Computed values

PBE+D3(BJ) predicts that the point defect Cl_O (site 2 of 3) in Zn₅MgO₆ (P31m) (1 of 18 replaced) has a substitution energy of 2.29 eV. DFT-PBE predicts that a sheet of orthorhombic GeS (Pnma) (2 layers) has a conduction band minimum below the vacuum level of 3.30 eV. As measured, GeS (Pnma) has an electron affinity of 4.11 eV (photoemission ionisation energy minus band gap). LAK gives the (11-20) surface of Mg3P2 (P-3m1) (8.3 Å film) a conduction band minimum below the vacuum level of 3.00 eV. PBE0 predicts that the point defect In_Pb (site 2 of 2) in SnCdPb₄Te₆ (P3̄m1) (1 of 12 replaced) has a computed largest eigenvalue gap in the neighborhood of the Fermi level of 0.406 eV and a computed highest occupied to lowest unoccupied eigenvalue gap of 0.000 eV. PBE+D3 predicts that the (101̄0) facet of Al₃Ga₃As₂PSb₃ (P31m) (12.5 Å thin film) has a conduction band minimum below the vacuum level of 3.98 eV. DFT-PBE gives Fe₂LaP₂ (I4/mmm) (remark: doubtful: it includes the strain energy of another functional's geometry) a ΔEf of -0.97 eV atom⁻¹. DFT-PBEsol predicts that the (110) facet of Al₂NiRu (P4/mmm) (10.5 Å thin film) has a mean nearest-neighbour distance of 2.489 Å, a slab thickness between the outermost nuclei of 8.428 Å and a shortest interatomic distance of 2.418 Å. hybrid DFT (HSE06) gives a nanosheet of InSbTe₃ (remark: doubtful) an IP of 5.50 eV. revTPSS gives AuBe (P213) a DOS within ~0.4 eV of EF of 0.234 states/eV per atom. DFT-PBEsol predicts that the (112̄0) facet of NbSiC₂ (R3m) (6.4 Å thin film) has a mean nearest-neighbour distance of 1.887 Å, a slab thickness between the outermost nuclei of 4.836 Å and a shortest interatomic distance of 1.801 Å. hybrid DFT (HSE06) predicts that In2PSb (P3m1) has a computed energy band gap of 0.00 eV. GFN1-xTB (tight binding) gives Ge₃Sn₃Si₂ (Cm) a bulk elastic modulus of 66 GPa. r2SCAN+SOC predicts that the (100) facet of ThCr2Si2-type Pd₂LaAs₂ (10.6 Å thin film) has an electron work function of 3.87 eV. PBE+D3(BJ) gives the point defect V_S (q = 0) (next to 3 Sn) in SnTiS₄ (P3̄m1) (24 atoms/cell) a mean outward relaxation of the nearest neighbours around the defect of -0.045 Å and a largest displacement of a host atom of 0.770 Å. DFT-PBEsol predicts that the (010) facet of ZnHgBeTe₃ (Cm) (6.4 Å thin film) has a conduction band minimum below the vacuum level of 3.71 eV. DFT-PBE gives the (0001) facet of SnMn₃ (P6₃/mmc) (4.3 Å thin film) an electron work function of 4.25 eV. DFT-PBE gives the point defect B_Si (next to 1 Ge and 3 Si) in SiGe (P1̄) (1 of 16 replaced) (remark: doubtful: it includes the strain energy of another functional's geometry) a substitution energy of 0.74 eV. DFT-PBE predicts that the (010) surface of CdZn3O4 (Cm) (8.3 Å film) has a computed smallest direct gap of 1.178 eV. In experiments on CdZn3O4 (alloy, P63mc), the band gap is 2.46 eV (film, near-band-edge luminescence). DFT-PBEsol gives Bi substituting for Te (next to 2 Pb and 4 Sn) in PbSnTe2 (P4/mmm) (1 in 16) a substitution energy of 1.13 eV. rev-vdW-DF2 gives the point defect V_Se (q = 0) (site 3 of 4) in MoWSe₂Te₂ (P3m1) (36-atom host supercell, chemical potentials taken from the elemental phases) a defect formation energy of 3.33 eV. TPSS gives a nanosheet of MoWS₄ (C2/m) (1-layer slab) a computed energy band gap of 1.81 eV. In the lab, MoWS4 (alloy, P63/mmc) shows a band gap of 2.2 eV (1 layer, 300 K, scanning tunnelling spectroscopy). MACE-MPA-0 (machine-learned potential) gives the (112̄0) facet of caesium dichloroiodide (R3̄m) (6.0 Å thin film) a surface energy of 0.05 J/m2. DFT-PBEsol predicts that the (010) surface of MoGeSi (Fdd2) (6.6 Å film) has a surface energy of 1.80 J/m2. DFT-PBEsol predicts that the point defect Ge_Ga in indium gallium zinc oxide (R3m) (1 of 4 replaced) has a substitution energy of 1.51 eV. DFT (r2SCAN) gives orthorhombic copper germanium selenide a DOS within ~0.2 eV of EF of 0.128 states/eV per atom. SevenNet-0 (machine-learned potential) gives disilicon dinitride oxide (Cmc2₁) a volume of 12.2 A^3/atom. As measured, it has a volume of 11.81 Å³/atom (diffraction). DFT-PBE predicts that the (110) facet of C49 titanium disilicide (Cmcm) (10.3 Å thin film) has a mean nearest-neighbour distance of 2.484 Å, a slab thickness between the outermost nuclei of 9.181 Å and a shortest interatomic distance of 2.403 Å. MACE-MPA-0+D3(BJ) (machine-learned potential) gives TiZrSr₂O₆ (P4/m) a Hill-averaged shear modulus GH of 99.37 GPa, an E_Hill of 247.9 GPa, a highest zone-center phonon frequency of the computed cell of 774.8 cm⁻¹, a Poisson's ratio from the Hill-averaged bulk and shear moduli of 0.247, an isotropic aggregate VP of 7.540 km s⁻¹ and a S-wave velocity of the polycrystalline material of 4.369 km s⁻¹. DFT (r2SCAN) predicts that a neutral I vacancy in a sheet of YCI (24-atom cell) (remark: doubtful) has an electron work function of 3.97 eV. PBE+D3(BJ) predicts that titanium trisulphide (P2₁/m) (+0.75% biaxial strain in the (001) plane) has a computed largest eigenvalue gap in the neighborhood of the Fermi level of 0.298 eV and a computed highest occupied to lowest unoccupied eigenvalue gap of 0.298 eV. Experiment gives TiS3 (P21/m) an optical gap of 1.07 eV (at an unstated temperature, from the photocurrent's spectrum, on interconnected ribbons). r2SCAN+D4 gives the (11-20) surface of delafossite CuGaO2 (R-3m) (5.9 Å film) a surface energy of 1.33 J/m2. DFT (r2SCAN) gives ThOSe (P4/nmm) a unit-cell parameter a of 4.039 Å and a c lattice constant of 7.068 Å. As measured, it has a = 4.04, c = 7.02 Å (PbFCl type).